Li4RhH4 in I4/m, (001) surface, 8.0 Å film by revPBE => mean density of states in a window of roughly ±0.2 eV centred on E_F 0.172 states/eV per atom
NbCd3 in Pm-3m, (111) surface, 12.2 Å film by PBEsol => mean density of states in a window of roughly ±0.2 eV centred on E_F 1.050 states/eV per atom
AuCuSnBi (11-20) in P3m1, 6.5 Å thick layer by LDA => mean density of states in a window of roughly ±0.2 eV centred on E_F 0.527 states/eV per atom
MoSi2C3 in Imm2, (010) surface, 4.8 Å film by r2SCAN => mean density of states in a window of roughly ±0.2 eV centred on E_F 0.140 states/eV per atom
TaWSi4 in Cmmm, (010) surface, 4.0 Å film by r2SCAN => mean density of states in a window of roughly ±0.2 eV centred on E_F 0.922 states/eV per atom
fluorite-type CoSi2 (111) in Fm-3m, 6.2 Å thick layer by PBEsol => mean density of states in a window of roughly ±0.2 eV centred on E_F 0.556 states/eV per atom
anatase IrO2 in I41/amd, (001) surface, 4.8 Å film by PBEsol => mean density of states in a window of roughly ±0.2 eV centred on E_F 0.978 states/eV per atom
MnPSe3 in C2/m by LDA => mean density of states in a window of roughly ±0.2 eV centred on E_F 0.364 states/eV per atom, DOS spin polarization near E_F 44.33 %, largest on-site spin moment 4.423 Bohr magnetons [measured: MnPSe3 (layered rhombohedral, R-3): ordered moment = 4.666 μB (powder, for Mn, 15 K, neutron magnetic PDF)]